optB88-vdW predicts that Ca2AuP (space group R3m) has a mean atomic volume of 26.7 Å³ per atom.
r2SCAN gives SrAuCuGe2 (space group I-4m2) a mean atomic volume of 20.0 Å³ per atom.
LDA predicts that FeS (space group P4/nmm) ([100] axis strained uniaxially by -1%) has a mean atomic volume of 14.9 Å³ per atom. When unstrained FeS (P4/nmm) is measured, the volume is 17.03 Å³/atom (298 K, diffraction).
SevenNet-0 (machine-learned potential) gives Cu5Ni (space group P4/mmm) a mean atomic volume of 11.6 Å³ per atom.
HSE06 gives AgInSe2 (space group R-3m) a mean atomic volume of 22.7 Å³ per atom. As measured, AgInSe2 (I-42d) has a volume of 27.00 Å³/atom (diffraction).
SevenNet-l3i5 (machine-learned potential) predicts that TiNi2B2 (space group I4/mmm) has a mean atomic volume of 9.5 Å³ per atom.
SevenNet-0+D3(BJ) (machine-learned potential) gives As2OSe2 (space group P2_1) a mean atomic volume of 21.2 Å³ per atom.
optB88-vdW predicts that ZrSn2S5Se (space group P3m1) has a mean atomic volume of 23.7 Å³ per atom.
r²SCAN+D3(BJ) predicts that Rh2CdCu3 (space group Cmmm) has a mean atomic volume of 13.3 Å³ per atom.
r2SCAN gives KMg4Sb3 (space group P4/mmm) (at 2 GPa) a mean atomic volume of 28.5 Å³ per atom.
r2SCAN predicts that V3Ni2 (space group I4/mmm) has a mean atomic volume of 11.9 Å³ per atom.
PBEsol predicts that Ag2CuAl (space group P4/mmm) has a mean atomic volume of 14.8 Å³ per atom.